HgZnCd₂Mg₂Te₆ (space group C2), +1% (100) biaxial strain by r²SCAN → me* 0.12 m_0
GeSi3 (space group Pmn21), +1.5% biaxial strain in the (001) plane, other dimensions held by GGA-PBEsol → me* 0.26 m_0
ZnCdMgO₃ (space group P2₁), +3% (001) biaxial strain by GGA-PBEsol (remark: doubtful: it relaxed to a cell whose proportions differ from the given one's by over 8%) → me* 0.20 m_0
wurtzite zinc(II) sulfide (space group P6₃mc) by LDA → me* 0.16 m_0 [experiment: electron mass = 0.28 m_e (experimental value quoted from Madelung's 1992 compilation)]
ordered Hg₀.₇₅Zn₀.₂₅S₀.₇₅Se₀.₂₅ (space group Pm), lattice fixed to that of Cd₃ZnS₃Se by r²SCAN (remark: doubtful: the gap is so narrow that the bands may be inverted) → me* 0.04 m_0
Al₃ScO₆ (space group Cm), +1% biaxial strain parallel to (100), zero out-of-plane strain by GGA-PBE (remark: doubtful) → me* 1.64 m_0
TlInI2 (space group P4/mmm) by r2SCAN+rVV10 → me* 0.27 m_0
Al₃Ga₃NAs₅ (space group Pmm2) by GGA-PBE (remark: doubtful) → me* 0.20 m_0
ordered Cd₀.₅Zn₀.₅SnO₃ (space group R3) by GGA-PBEsol → me* 0.16 m_0
AlBAs₂ (space group I2₁2₁2₁) by r²SCAN → me* 0.35 m_0
zirconium orthosilicate (space group F4̄3m) by PW91 → me* 0.51 m_0
Rb₂TeCl₃Br₃ (space group R3m), +1.5% [112̄0] uniaxial strain by GGA-PBEsol (remark: doubtful) → me* 0.47 m_0